Volume, by material and method

LiNi2Sn (Fm-3m)
- calculated, DFT-r2SCAN: 13.11 Å³/atom
- calculated, SCAN: 12.91 Å³/atom
- calculated, DFT (LDA): 12.48 Å³/atom
- calculated, DFT-PBEsol: 12.95 Å³/atom
- calculated, DFT-PBE: 13.56 Å³/atom
- measured: 13.25 Å³/atom (diffraction)

Sr2OI2 (Ibam)
- calculated, PET-OMat-S+D3(BJ) (machine-learned potential): 31.24 Å³/atom
- calculated, DFT-r2SCAN: 32.16 Å³/atom
- calculated, DFT-PBE: 32.93 Å³/atom
- calculated, PBE+D3: 31 Å³/atom
- calculated, DFT-PBEsol: 30.69 Å³/atom
- measured: 31.09 Å³/atom (173 K, diffraction)

Tb4Si2O7S3 (I41/amd)
- calculated, DFT-r2SCAN: 14.62 Å³/atom
- measured: 14.74 Å³/atom (diffraction)

CsGdHgSe3 (Cmcm)
- calculated, DFT-PBEsol: 30.81 Å³/atom
- calculated, DFT-r2SCAN: 32.37 Å³/atom
- calculated, PBE0: 32.67 Å³/atom
- calculated, DFT-HSE06: 32.75 Å³/atom
- calculated, DFT-PBE: 33.28 Å³/atom
- measured: 31.44 Å³/atom (153 K, diffraction)
- measured: 30.58 Å³/atom (153 K, diffraction)